DFT results

SnPbHgO2Cl2 in Cm by DFT (PBEsol) => lattice constant b 3.834 Å, lattice constant c 8.030 Å, density 7.040 g/cm³, mean distance to the nearest neighbour 2.389 Å, β of the conventional cell 125.4 °
orthorhombic InGaSTe in Pmn2₁ by DFT (PBEsol) (remark: doubtful) => lattice constant b 4.835 Å
monoclinic K₆Hg₃O in C2/m, under 1 GPa pressure by r2SCAN meta-GGA => lattice constant b 7.509 Å, lattice constant c 6.991 Å, density 4.133 g/cm³, mean distance to the nearest neighbour 2.640 Å, shortest distance from Hg to its first shell of neighbours 2.811 Å, longest distance from Hg to its first shell of neighbours 2.811 Å
monoclinic BaAu₂SnTe₂Se₂ in C2 by HSE06 hybrid DFT (remark: doubtful: two programs disagree under PBEsol) => lattice constant b 8.630 Å
KVOBr3Cl in P1 by r2SCAN meta-GGA => lattice constant b 6.736 Å, lattice constant c 7.282 Å, density 3.356 g/cm³, mean distance to the nearest neighbour 2.279 Å, shortest distance from Br to its first shell of neighbours 2.427 Å, longest distance from Br to its first shell of neighbours 2.459 Å
orthorhombic PtNO₂F₆ in Cmmm, under 3 GPa pressure by r2SCAN+D3(BJ) => lattice constant b 6.751 Å, lattice constant c 5.437 Å, density 5.095 g/cm³, mean distance to the nearest neighbour 1.656 Å, shortest distance from F to its first shell of neighbours 1.879 Å, longest distance from F to its first shell of neighbours 1.896 Å
triclinic CuAuCdGeS₃Te in P1, under 4 GPa pressure by HSE06 hybrid DFT (remark: doubtful: two programs disagree under PBEsol) => lattice constant b 5.655 Å
monoclinic Ge₂SeS₂ in Cc by DFT (PBEsol) => lattice constant b 15.16 Å, lattice constant c 6.042 Å, density 3.253 g/cm³, mean distance to the nearest neighbour 2.285 Å, β of the conventional cell 117.5 °
monoclinic HgMoO₄ (mercury(II) molybdate) in C2/c by r2SCAN meta-GGA => lattice constant b 6.136 Å, lattice constant c 5.139 Å, density 7.241 g/cm³, mean distance to the nearest neighbour 1.845 Å, β of the conventional cell 111.6 °, shortest distance from O to its first shell of neighbours 1.721 Å; vs experiment: a = 11.282, b = 6.055, c = 5.154 Å (structure determination, on the paper's own axes)
orthorhombic BaTiMnP₂O in Pmmm by r2SCAN meta-GGA (remark: doubtful: two programs disagree under PBEsol) => lattice constant b 4.100 Å
epsilon-bismuth(III) oxide, ε_biax = +1.5% in the (100) plane by r2SCAN meta-GGA => lattice constant b 12.88 Å, lattice constant c 5.687 Å, density 8.402 g/cm³, mean distance to the nearest neighbour 2.113 Å, shortest distance from Bi to its first shell of neighbours 2.095 Å, longest distance from Bi to its first shell of neighbours 2.615 Å; vs experiment: Bi2O3 (Pccn): a = 4.955, b = 12.73, c = 5.585 Å (293 K, diffraction, on the paper's own axes); unstrained Bi2O3 (bismite, P21/c): density = 9.2 g/cm³ (298 K)
Pb2Nb2O7 in Cmc21 by HSE06 hybrid DFT (remark: doubtful: two programs disagree under PBEsol) => lattice constant b 27.09 Å
orthorhombic PtAgC₄N₄ in Cmcm by r2SCAN+D3(BJ) (remark: doubtful: two programs disagree under rVV10) => lattice constant b 10.48 Å, lattice constant c 6.493 Å
monoclinic Sb₂SO₆ in C2/c, ε_biax = -0.75% in the (010) plane by r2SCAN meta-GGA (remark: doubtful: two programs disagree under PBEsol) => lattice constant b 4.754 Å, lattice constant c 8.796 Å
NiTi martensite, uniaxial [100] strain of +2% by DFT (PBEsol) => lattice constant b 3.952 Å, lattice constant c 4.713 Å, density 6.631 g/cm³, mean distance to the nearest neighbour 2.499 Å, mean transverse strain -0.661 %; vs experiment: NiTi (P21/m): a = 2.884, b = 4.11, c = 4.665 Å (10 K, powder neutron diffraction, on the paper's own axes); unstrained NiTi (martensite, P21/m): density = 6.45 g/cm³
monoclinic Sr₂HgO₂Cl₂ in C2/m, ε_biax = -0.5% in the (001) plane by r2SCAN meta-GGA => lattice constant b 3.954 Å, lattice constant c 7.715 Å, density 5.166 g/cm³, mean distance to the nearest neighbour 2.436 Å
monoclinic CuBOSe in Cc, under 1.5 GPa pressure by DFT (PBEsol) (remark: doubtful) => lattice constant b 8.416 Å
orthorhombic Co₄CuAgAl₂ in Cmmm by r2SCAN meta-GGA (remark: doubtful: two programs disagree under PBEsol) => lattice constant b 7.190 Å
monoclinic RbKP₂F₈ in C2 by r2SCAN meta-GGA (remark: doubtful: two programs disagree under PBEsol) => lattice constant b 4.712 Å, β of the conventional cell 105.2 °
PdIn3 in Cmcm by r2SCAN meta-GGA (remark: doubtful: two programs disagree under PBEsol) => lattice constant b 14.18 Å
monoclinic C₂F₄ (TFE) in P2₁/c by HSE06+D3 (remark: doubtful: two programs disagree under rVV10) => lattice constant b 6.196 Å
monoclinic NaO₃ (sodium ozonide) in P2₁ by r2SCAN meta-GGA (remark: doubtful: two programs disagree under PBEsol) => lattice constant b 4.092 Å, shortest distance from O to its first shell of neighbours 1.340 Å, longest distance from O to its first shell of neighbours 1.351 Å
alpha-vanadium(V) oxide by r2SCAN meta-GGA (remark: doubtful: two programs disagree under PBEsol) => lattice constant b 11.52 Å, lattice constant c 4.374 Å, shortest distance from V to its first shell of neighbours 1.573 Å; vs experiment: a = 3.571, b = 11.544, c = 4.383 Å (diffraction, on the paper's own axes)
C2BrNO in P-1 by HSE06+D3 => lattice constant b 6.963 Å, lattice constant c 7.687 Å, density 2.162 g/cm³, mean distance to the nearest neighbour 1.316 Å, shortest distance from O to its first shell of neighbours 1.191 Å, longest distance from O to its first shell of neighbours 1.191 Å